Computed values

[PBEsol] diamond (C), ε_biax = -2.4% in the (110) plane: calculated band gap = 3.66 eV; vs experiment: unstrained C (diamond, Fd-3m): band gap 5.3 eV (0 K)
[HSE06] La2NiZn (Amm2): formation energy = -0.27 eV per atom
[r2SCAN] MnFeSi8 (Cmmm): formation energy = -0.01 eV per atom
[HSE06] NiCu2Zn (Fm-3m): formation energy = -0.03 eV per atom
[r2SCAN] MgGe2O5 (Cmcm): lowest optical phonon at the zone centre (negative if imaginary) = 119.7 cm⁻¹, mean lattice thermal conductivity at 300 K = 6.819 W/(m K), mean lattice thermal conductivity at 300 K with a single isotope of each element = 6.875 W/(m K)
[r2SCAN] ScCu2GaO4 (P-3m1): volume = 11.9 Å³ per atom
[CAM-B3LYP] θ-Al2O3, ε_biax = -1% in the (001) plane: calculated smallest direct gap = 10.49 eV; vs experiment: unstrained Al2O3 (R-3c): band gap 9.0 eV
[r2SCAN] ZnGa2SeSTe2 (P1), -1% biaxial strain in the (100) plane: volume = 26.3 Å³ per atom
[HSE06] BaBiO3 (R3): calculated smallest direct gap = 2.850 eV
[HSE06+D3] 2H β-GaSe, [1-100] axis strained uniaxially by +1.5%: calculated smallest direct gap = 1.785 eV, energy relative to the unstrained cell = 1.903 meV/atom, uniaxial stress, positive in tension = 1.341 GPa; vs experiment: unstrained GaSe (P63/mmc): smallest direct gap 1.97 eV (powder, diffuse reflectance)
[LDA] NbTiSi4 (Amm2): density of states within about 0.2 eV of the Fermi level = 0.445 states/eV per atom
[mBEEF] Nb3Al3Si2C4 (P-3m1): density of states within about 0.4 eV of the Fermi level = 0.302 states/eV per atom